Ca$_4$Sb$_2$N (I4/mmm, no. 139)
functional: r2SCAN-L
remark: doubtful: it includes the strain energy of another functional's geometry
formation enthalpy: -1.15 eV atom⁻¹

FeCo$_2$Pt$_3$Ni$_2$ (P4mm, no. 99)
functional: r2SCAN+rVV10
remark: doubtful: it includes the strain energy of another functional's geometry
formation enthalpy: -0.12 eV atom⁻¹

HfSn$_4$S$_2$Se$_8$ (P3m1, no. 156)
functional: rVV10
formation enthalpy: -0.53 eV atom⁻¹

La$_4$Y$_4$SnGe$_3$O$_2$ (Amm2, no. 38)
functional: GGA-PBEsol
formation enthalpy: -1.48 eV atom⁻¹

Hf$_2$Co$_4$Ga$_3$ (C2/m, no. 12)
functional: HSE06
remark: doubtful: it includes the strain energy of another functional's geometry
formation enthalpy: -0.44 eV atom⁻¹

TaPd$_3$ (Pmmn, no. 59)
functional: PET-OMat-S (machine-learned potential)
formation enthalpy: -0.50 eV atom⁻¹
expt.: TaPd3 (I4/mmm): formation enthalpy = -144.4 kJ/mol, or -0.3742 eV/atom (direct synthesis calorimetry at 1473 K)

La2Rh (R-3m)
functional: r2SCAN+SOC
remark: doubtful: it includes the strain energy of another functional's geometry
formation enthalpy: -0.60 eV atom⁻¹

SrLa7 (Immm)
functional: r2SCAN+SOC
remark: doubtful: it includes the strain energy of another functional's geometry
formation enthalpy: 0.04 eV atom⁻¹

B$_7$N$_4$P$_3$ (Cm, no. 8)
functional: PBEsol+D3
remark: doubtful: it includes the strain energy of another functional's geometry
formation enthalpy: -0.49 eV atom⁻¹

PdGa4Al (I4/mcm)
functional: PET-OMat-S (machine-learned potential)
formation enthalpy: -0.28 eV atom⁻¹

HfZr$_5$C$_3$O$_2$ (Cm, no. 8)
functional: r²SCAN
formation enthalpy: -1.72 eV atom⁻¹

Zr$_6$FeAs$_2$ (P$\bar{6}$2m, no. 189)
functional: r²SCAN
formation enthalpy: -0.71 eV atom⁻¹

Hf$_2$TiS$_2$Se$_4$ (C2/m, no. 12), 2D sheet, number of layers: 1
functional: r2SCAN+SOC
remark: doubtful: it includes the strain energy of another functional's geometry
formation enthalpy: -1.53 eV atom⁻¹

Sc$_3$Rh$_2$ (P$\bar{3}$m1, no. 164)
functional: r²SCAN
formation enthalpy: -0.82 eV atom⁻¹

Mg$_3$PtGa$_3$Ge$_2$ (P$\bar{6}$2m, no. 189)
functional: BEEF-vdW
remark: doubtful: it includes the strain energy of another functional's geometry
formation enthalpy: -0.30 eV atom⁻¹

ZrTiAs$_2$ (R3m, no. 160)
functional: r²SCAN
formation enthalpy: -1.12 eV atom⁻¹

Rb$_2$SnI$_6$ (P2$_1$/c, no. 14)
functional: PBEsol+D3(BJ)
remark: doubtful: it includes the strain energy of another functional's geometry
formation enthalpy: -1.27 eV atom⁻¹

InGa$_3$Al$_2$N$_6$ (C2, no. 5)
functional: r²SCAN
formation enthalpy: -0.85 eV atom⁻¹

ZrS$_3$ (P2$_1$/m, no. 11)
functional: HSE06+D3(BJ)
remark: doubtful: it includes the strain energy of another functional's geometry
formation enthalpy: -1.54 eV atom⁻¹
expt.: formation enthalpy = -619.8 kJ/mol (powder, assessed value from Chemical Thermodynamics of Zirconium)

TiSiGe (Fdd2, no. 43)
functional: PET-OMat-S (machine-learned potential)
formation enthalpy: -0.46 eV atom⁻¹

Yb$_2$GdIn$_3$ (P$\bar{3}$m1, no. 164)
functional: HSE06
remark: doubtful: it includes the strain energy of another functional's geometry
formation enthalpy: -0.47 eV atom⁻¹

Sn$_3$GeP$_4$ (C2/m, no. 12)
functional: PET-OMat-S (machine-learned potential)
remark: doubtful: it includes the strain energy of another functional's geometry
formation enthalpy: 0.04 eV atom⁻¹

Tl$_4$SSe (C2/m, no. 12)
functional: HSE06
remark: doubtful: it includes the strain energy of another functional's geometry
formation enthalpy: -0.38 eV atom⁻¹

C2MnSc2 (C2/m)
functional: GGA-PBEsol
formation enthalpy: -0.48 eV atom⁻¹